Computed values

Compound, Symmetry, Case, Method, Result, observed
BaF6Pb2, Immm, -, r²SCAN, ε_inf 2.85; min. optical phonon freq. (Γ point) 42 cm-1; highest Γ-point phonon frequency including LO–TO splitting 334 cm-1; average frequency of the IR-active modes 90 cm-1, -
AlNbZn2, P4/mmm, -, r²SCAN, net magnetization 0.00 μB per atom, -
Cs2PbSe2, Pm, -, PBE, net magnetization 0.00 μB per atom, -
Cs2Nb3O12Re, R3, -, DD-r2SCANH with spin-orbit coupling, calculated energy gap 3.86 eV, -
Mg3N, P63/mmc, -, r²SCAN, V/N 17.2 A^3/atom, -
B1 HK, -, -, r²SCAN, crystallographic density Dx 1.47 g/cm3; E_compound − E_competing phases -85 meV atom⁻¹; cohesive energy 1.88 eV atom⁻¹, "density = 1.47 g/cm³ (B1), cohesive energy = 88 kcal/mol (atomization energy per formula unit)"
BGaHgSe4, I-4, "gap: G0W0, wavelength: 589, thickness: 500", "r2SCAN+rVV10 with independent particles and G0W0's gap, at long wavelengths", n(0) (IPA) 2.69; long-wavelength birefringence in the independent-particle approximation 0.029, -
ilmenite-type CoMnO3, -, -, r2SCAN+U, max. atomic moment 2.58 μ_B; saturation magnetisation μ_0M_s 0.00 T; FM stabilisation energy against the most favourable competing order -52 meV per magnetic atom, "saturation magnetisation = 0.161 T (ilmenite, 298 K)"
Ag2Al4Hg5Se12, P21, -, HSE06, calculated energy gap 1.41 eV, -
As3Cd4K, P4/mmm, -, r2SCAN+rVV10, E_compound − E_competing phases 28 meV atom⁻¹, -
AlAs4CuGe2, I-4, -, HSE06, calculated energy gap 0.93 eV, -
Ba3Pb5S8, Pmm2, -, DD-r2SCANH with spin-orbit coupling, lowest direct band-to-band transition energy minus band gap in DD-r2SCANH 0.04 eV, -
P5Y, P21/m, -, "r2SCAN with independent particles and G0W0's gap, at 1064 nm", birefringence at 1064 nm (if below the direct band gap) 0.219; sub-direct-gap refractive index n(1064 nm) 3.45, -
ClIS2Sb2, Pmc21, -, "a calculation of effective masses (r2SCAN on HSE06+D3's structure, without spin-orbit coupling)", average effective mass of holes 1.57 m_0; electron density-of-states effective mass 1.52 m_0; r2SCAN electron effective mass mn* (minimum over directions) 0.26 m_0; maximum directional electron effective mass 2.29 m_0; splitting between the lowest and next conduction bands at the conduction band minimum 0.18 eV; valence-band DOS effective mass 3.13 m_0, -
Na2CuAs, Cmcm, -, r2SCAN+rVV10, min. optical phonon freq. (Γ point) 99 cm-1; highest Γ-point phonon frequency including LO–TO splitting 309 cm-1; average frequency of the IR-active modes 137 cm-1, -
CNS2Sc, P21/m, -, LDA, ε_inf 5.51; min. optical phonon freq. (Γ point) 9 cm-1; highest Γ-point phonon frequency including LO–TO splitting 2008 cm-1; total hyperbolic bandwidth 239 cm-1; lowest polar phonon frequency 9 cm-1, -
KNb2O5, I41/amd, -, r²SCAN, crystallographic density Dx 5.07 g/cm3; E_compound − E_competing phases 39 meV atom⁻¹; cohesive energy 6.23 eV atom⁻¹; electronic density of states at the Fermi level N(EF) 0.13 per eV per atom, -
LiTl, Pm-3m, -, r²SCAN, crystallographic density Dx 8.57 g/cm3; E_compound − E_competing phases -26 meV atom⁻¹; cohesive energy 2.08 eV atom⁻¹; electronic density of states at the Fermi level N(EF) 0.33 per eV per atom, -
CaGa2As2, R-3m, -, G0W0@r2SCAN, minimum direct G0W0 band gap (r2SCAN starting point) 0.65 eV; energy of the minimum direct gap above Eg in r²SCAN-based G₀W₀ 0.06 eV, -
CoP2, Pnnm, compare: structure, PBEsol against the same structure, PBEsol energy above the lower-energy polymorph reported for this attempt 38 meV atom⁻¹, -
wolframite-type O4ScTa, -, temperature: 300, r²SCAN, "c-axis phonon thermal conductivity κph at T = 300 K (Boltzmann transport equation, r²SCAN meta-GGA) 12.03 W/m·K", -
HfRb2Se3, R-3, -, r2SCAN+rVV10, crystallographic density Dx 5.38 g/cm3; E_compound − E_competing phases 41 meV atom⁻¹; cohesive energy 4.27 eV atom⁻¹, -
BiNbO4, Cmc21, -, HSE06, calculated energy gap 3.74 eV, BiNbO4 (phase not stated): band gap = 2.6 eV
alpha-cristobalite O2Si, -, -, r2SCAN+rVV10, crystallographic density Dx 2.47 g/cm3; E_compound − E_competing phases 16 meV atom⁻¹; cohesive energy 6.54 eV atom⁻¹, "density = 2.26 g/cm³ (cristobalite, X-ray density, phase in fly ash sintered at 1200 C, X-ray diffraction), cohesive energy = 1855.3 kJ/mol (α-cristobalite, 298 K, enthalpy of atomisation from thermochemical data)"
Sb2SeSn4, R-3m, -, vdW-DF-cx, crystallographic density Dx 6.67 g/cm3; E_compound − E_competing phases 19 meV atom⁻¹; electronic density of states at the Fermi level N(EF) 0.21 per eV per atom, -
Mg4Te5Zn, I-4, -, r2SCAN+rVV10, net magnetization 0.00 μB per atom, -
PtRb2S2, Immm, -, HSE06, calculated energy gap 2.38 eV, -
PdSbTe, P213, -, r2SCAN+rVV10, V/N 23.7 A^3/atom, volume = 23.27 Å³/atom (diffraction)
KSeTe, P41212, -, r2SCAN+rVV10, calculated energy gap 1.61 eV, -
Ba3Ge3I2, C2/m, -, r2SCAN+rVV10, formation energy per atom -1.15 eV atom⁻¹, -
HNbO5Ti, Pnma, -, r²SCAN, V/N 12.9 A^3/atom, -
Pd2AuTe3Se3, R3, -, "r2SCAN+rVV10, from the optical spectrum", plasma frequency of the conduction electrons 5.08 eV, -